Task: estimate the BLYP result for PtPdNi2Si2Ge2 (space group Pm).
Answer: calculated band gap 0.00 eV

Task: estimate the PBEsol result for the monoclinic AlNbO<sub>4</sub> (001) surface (slab thickness = 18.5 Å).
Answer: calculated band gap 3.26 eV

Task: estimate the HSE06 result for the ordered Mg<sub>0.5</sub>Zn<sub>0.5</sub>O (11-20) surface (space group P3m1, #156) (slab thickness = 8.2 Å).
Answer: calculated band gap 3.62 eV
Measurements on Mg0.5Zn0.5O (alloy, P63mc) find a band gap of 4.5 eV (film).

Q: What does HSE06@PBE give for a free-standing 2D crystal of Bi<sub>3</sub>SbTe<sub>6</sub> (space group Cm, #8) (1 layer thick)?
A: The calculated band gap is 1.37 eV.

Task: estimate the PBE result for a (111)-oriented film of LiZn (thickness ~14 Å, Al replacing the outermost Zn atoms).
Answer: calculated band gap 0.00 eV

Q: What does HSE06@PBE give for ordered Sn<sub>0.1</sub>Ge<sub>0.1</sub>Si<sub>0.8</sub> (space group P1, #1)?
A: The calculated band gap is 1.08 eV.

Task: estimate the HSE06@PBE result for the (11-20) surface of Ca2SbCl (space group P3m1) (9.2 Å film).
Answer: calculated band gap 1.90 eV

Task: estimate the PBE result for the (11-20) surface of Zn2SSe (space group R3m) (4.0 Å film).
Answer: calculated band gap 2.62 eV

Q: What does PBEsol give for Pd<sub>3</sub>Ru<sub>2</sub>PtSi<sub>3</sub> (space group Amm2, #38)?
A: The calculated band gap is 0.00 eV.

Task: estimate the vdW-DF result for AuCu3-type LaSn<sub>3</sub>.
Answer: calculated band gap 0.00 eV
Measurements on it find a band gap of 0 eV (a metal, no gap).

Task: estimate the PBE result for the zinc blende Sn<sub>0.5</sub>Ge<sub>0.5</sub> (110) surface (film thickness: 8.6 Å, termination: H).
Answer: calculated band gap 0.51 eV

Task: estimate the PBEsol result for the (010) surface of InGaAlSb3 (space group Imm2) (4.4 Å film).
Answer: calculated band gap 0.83 eV

Q: What does HSE06 give for CsNC (space group Amm2, #38)?
A: The calculated band gap is 5.77 eV.

Task: estimate the PBEsol result for Ta5NbAs2P4 (space group Cm).
Answer: calculated band gap 0.00 eV

Task: estimate the PBE result for Mn2V2O7 (space group C2/m).
Answer: calculated band gap 0.00 eV
As measured, it has a band gap of 1.75 eV (beta, monoclinic thortveitite-like, powder, UV-vis diffuse reflectance).

Task: estimate the HSE06@PBE result for the (10-10) surface of Al2InGaO6 (space group P-3m1) (5.4 Å film).
Answer: calculated band gap 3.44 eV

Q: What does LDA give for the Sc<sub>2</sub>InN<sub>3</sub> (100) surface (space group C2/m, #12) (slab thickness = 4.7 Å)?
A: The calculated band gap is 0.00 eV.

Q: What does HSE06 give for In4As3Sb (space group P3m1)?
A: The calculated band gap is 0.00 eV.

Task: estimate the r2SCAN result for the hexagonal Li<sub>3</sub>P (10-10) surface (slab thickness = 14.6 Å).
Answer: calculated band gap 0.56 eV

Q: What does rev-vdW-DF2 give for a sheet of MoO3-II (space group P21/m) (2 layers)?
A: The calculated band gap is 1.69 eV.
As measured, bulk MoO3 (orthorhombic layered, Pnma) has a band gap of 3.0 eV.

Q: What does HSE06@PBE give for HfSSe (space group P2/m)?
A: The calculated band gap is 1.15 eV.

Task: estimate the HSE06@PBE result for a free-standing 2D crystal of orthorhombic GeSe (2-layer-thick film).
Answer: calculated band gap 1.50 eV
When GeSe (Pnma) is measured, the band gap is 1.26 eV (nanostructure, 4 layers, diffuse reflectance).

Task: estimate the PBE0@PBE result for the SnS (010) surface (space group Pnma, #62) (slab thickness = 6.0 Å).
Answer: calculated band gap 1.76 eV
As measured, bulk SnS (Pnma) has a band gap of 1.08 eV (300 K, optical absorption).

Q: What does PW91 give for the (010) surface of W2Si3Ge (space group Amm2) (4.6 Å film)?
A: The calculated band gap is 0.00 eV.

Q: What does HSE06@PBE give for Ba<sub>2</sub>ZrSnO<sub>6</sub> (space group P4/mmm, #123)?
A: The calculated band gap is 3.99 eV.
When BaZr0.5Sn0.5O3 (alloy, Pm-3m) is measured, the band gap is 4.2 eV (UV-vis diffuse reflectance at room temperature).

Task: estimate the HSE06 result for a free-standing 2D crystal of BiSb<sub>3</sub>Te<sub>6</sub> (space group Pm, #6) (1 layer thick).
Answer: calculated band gap 1.12 eV
Experimentally, bulk BiSb3Te6 (alloy, R-3m) has a band gap of 0.17 eV (FTIR absorption edge).

Q: What does PBEsol give for the LaY (11-20) surface (space group P-6m2, #187) (slab thickness = 9.0 Å)?
A: The calculated band gap is 0.00 eV.
In experiments on bulk LaY (phase not stated), the band gap is 0 eV (a metal, no gap).

Task: estimate the PBE+D4 result for InGaSSe (space group R3m, #160).
Answer: calculated band gap 0.55 eV

Q: What does HSE06@PBE give for a free-standing 2D crystal of MoSeTe (space group P-3m1, #164) (3-layer-thick film)?
A: The calculated band gap is 0.99 eV.

Task: estimate the LDA result for the (101) surface of CuBi2 (space group I4/mcm) (8.8 Å film).
Answer: calculated band gap 0.00 eV

Task: estimate the LDA result for WSeTe (space group P63mc).
Answer: calculated band gap 0.77 eV

Q: What does HSE06@PBE give for the rock salt AgCl (001) surface (space group Fm-3m, #225) (slab thickness = 14.0 Å)?
A: The calculated band gap is 2.50 eV.
In experiments on bulk AgCl (rock-salt, Fm-3m), the band gap is 3.2 eV (300 K, indirect).